First-principles data

Crystal & Symmetry & System & Method & Remark & Result & observed \\
\hline
CaBi$_2$S$_4$ & R$\bar{3}$m & - & DFT-LDA & - & elastic constant C$_{13}$ 38.56 GPa; elastic constant C$_{33}$ 70.24 GPa; elastic constant C$_{44}$ 42.90 GPa; ν$_{VRH}$ 0.256 & - \\
C$_3$H$_9$ClSi & P2$_1$/m & - & HSE06+D3 & - & lattice parameter a 6.264 angstrom; unit-cell edge length b 7.637 angstrom; c-axis lattice parameter 6.551 angstrom; volumetric mass density 1.152 g/cc; average nearest-neighbour interatomic distance 1.218 angstrom; cell angle beta (conventional cell) 91.59 ° & a = 6.292, b = 7.735, c = 6.745 Å (single crystal, 157 K, single-crystal X-ray diffraction, on the paper's own axes) \\
TaVMoGa$_4$ & I$\bar{4}$m2 & - & LDA+SOC & doubtful: the average over energy may be far from the value at the Fermi level itself, and can even change the other way & electronic DOS in a window of about ±0.2 eV centered on the Fermi energy 0.651 states/eV per atom & - \\
KNaZnCdBiSb & P3m1 & - & DFT-LDA & - & cell volume per atom 27 Å³ per atom & - \\
K$_4$CdZnSn$_2$ & C2/m & - & GGA-PBEsol & - & average distance from the K site to its 15 nearest neighbors 3.938 angstrom & - \\
Mo$_3$Pt$_5$ & Cmmm & - & HSE & - & electronic DOS in a window of about ±0.2 eV centered on the Fermi energy 0.808 states/eV per atom; relative total energy (P4/mmm phase taken as zero) 137.9 meV/atom & - \\
Hf$_3$TiSe$_8$ & R$\bar{3}$m & at 6 GPa & vdW-DF2 & - & electronic DOS in a window of about ±0.4 eV centered on the Fermi energy 0.196 states/eV per atom & - \\
ScCr$_2$AlO$_6$ & R3 & +1.6% axial strain along [0001] at fixed cross-section & LDA+U & - & maximum atom-resolved spin moment 2.603 μ_B; strain-induced change in total energy 2.564 meV/atom; stress along the uniaxial loading direction (positive for tension) 5.360 GPa & - \\
Sb$_2$O$_3$ & R$\bar{3}$c & - & r²SCAN & - & strong-absorption onset (α = 10 μm⁻¹) 3.260 eV; optical reflectance for 589 nm light 19.70 %; optical constant n at 589 nm 2.596; optical extinction coefficient at a wavelength of 589 nm 0.000; optical constant n at 193 nm 2.434; optical extinction coefficient at a wavelength of 193 nm 1.558 & Sb2O3 (phase not stated): refractive index 2.29 (at 589 nm, cation coordination 6, mean if anisotropic) \\
KRuO3 & R-3 & - & MACE-MPA-0 (machine-learned potential) & - & ΔH$_f$ -1.4 eV per atom & - \\
Mg$_4$SSe$_2$Te & Fmm2 & - & BLYP & - & cell volume per atom 28 Å³ per atom & - \\
Ni3Ti-type TiPt$_3$ & - & - & GGA-PBEsol & - & electronic DOS in a window of about ±0.4 eV centered on the Fermi energy 0.544 states/eV per atom & - \\
Ir$_3$Fe$_3$Cu$_2$ & Cmmm & - & HSE & - & cell volume per atom 13 Å³ per atom & - \\
Sn$_3$Ti$_3$CoSeS & P$\bar{6}$ & - & HISS+SOC & - & electronic DOS in a window of about ±0.2 eV centered on the Fermi energy 0.475 states/eV per atom & - \\
Ga$_3$AlN$_3$Sb & Pm & - & PET-MAD-S 1.6 (machine-learned potential) & without LO-TO splitting & highest optical phonon frequency at Γ 782 cm^-1 & - \\
Ga$_3$Al$_2$P$_4$Sb & Imm2 & - & GFN1-xTB (tight binding) & - & θ$_D$ from the mean sound velocity 327.9 K & - \\